When Pb<sub>Si</sub> in hexagonal chromium disilicide (1 in 18) is calculated with HSE06, the calculated largest spacing between adjacent energy levels near the Fermi level is 1.226 eV and the calculated occupied-unoccupied gap is 1.226 eV. In the lab, undoped CrSi2 (C40, P6222) shows a band gap of 0.35 eV (single crystal). We ran N12-SX on Cd substituting for Tl in KTl2TaSe4 in I-42m (25% Cd) (remark: doubtful: a hybrid seldom loses a moment, so this one has probably kept a false state from its start) and found that its calculated largest spacing between adjacent energy levels near the Fermi level is 1.164 eV, its calculated occupied-unoccupied gap is 0.000 eV, its M<sub>tot</sub> per cell is 0.000 Bohr magnetons and its largest local magnetic moment (spin contribution) is 0.000 Bohr magnetons. We ran HSEsol on a neutral Gd-on-Mn antisite in GdMnGe2O7 in Cmme (44-atom cell) and found that its calculated largest spacing between adjacent energy levels near the Fermi level is 3.596 eV, its calculated occupied-unoccupied gap is 3.596 eV, its M<sub>tot</sub> per cell is 47 Bohr magnetons and its largest local magnetic moment (spin contribution) is 6.942 Bohr magnetons. When La substituting for Sr in SrPb3Te4 in Cmmm (1 in 4) is calculated with r²SCAN+SOC, the calculated largest spacing between adjacent energy levels near the Fermi level is 0.426 eV and the calculated occupied-unoccupied gap is 0.000 eV. When BeO (beryllium oxide) in P4<sub>2</sub>/mnm is calculated with TPSS, the calculated largest spacing between adjacent energy levels near the Fermi level is 7.205 eV and the calculated occupied-unoccupied gap is 7.205 eV. As measured, BeO (wurtzite, P63mc) has a band gap of 10.6 eV. We ran r²SCAN+D3(BJ) on Sn<sub>3</sub>PtS<sub>4</sub>Se<sub>4</sub> in Pm and found that its calculated largest spacing between adjacent energy levels near the Fermi level is 0.864 eV and its calculated occupied-unoccupied gap is 0.864 eV. We ran DD-r²SCANH on Sb substituting for S (next to 3 Bi) in ScBiS3 in P21/m (1 in 24) and found that its calculated largest spacing between adjacent energy levels near the Fermi level is 1.465 eV, its calculated occupied-unoccupied gap is 1.465 eV, its M<sub>tot</sub> per cell is 1 Bohr magnetons and its largest local magnetic moment (spin contribution) is 0.496 Bohr magnetons. We ran HSE06 on V<sub>F</sub><sup>0</sup> (site 5 of 6) in CaTl<sub>2</sub>HgF<sub>6</sub> in P1 (30-atom cell) and found that its calculated largest spacing between adjacent energy levels near the Fermi level is 1.764 eV, its calculated occupied-unoccupied gap is 1.058 eV, its M<sub>tot</sub> per cell is 1 Bohr magnetons and its largest local magnetic moment (spin contribution) is 0.273 Bohr magnetons. We ran HISS on CdZn2S2Te in Imm2 and found that its calculated largest spacing between adjacent energy levels near the Fermi level is 1.908 eV and its calculated occupied-unoccupied gap is 1.908 eV. When Ta<sub>Ti</sub> in TiAuAl in F-43m (1 in 8) is calculated with PBEsol, the calculated largest spacing between adjacent energy levels near the Fermi level is 0.725 eV and the calculated occupied-unoccupied gap is 0.000 eV. When Pb<sub>Al</sub> (site 3 of 3) in Sc<sub>2</sub>GaAl<sub>3</sub>N<sub>6</sub> in P4mm (1 in 12) is calculated with HSE06 (remark: doubtful), the calculated largest spacing between adjacent energy levels near the Fermi level is 1.044 eV. We ran ωB97X on chalcopyrite magnesium silicon arsenide in I-42d and found that its calculated largest spacing between adjacent energy levels near the Fermi level is 6.017 eV and its calculated occupied-unoccupied gap is 6.017 eV. Experimentally, MgSiAs2 (I-42d) has a band gap of 1.83 eV.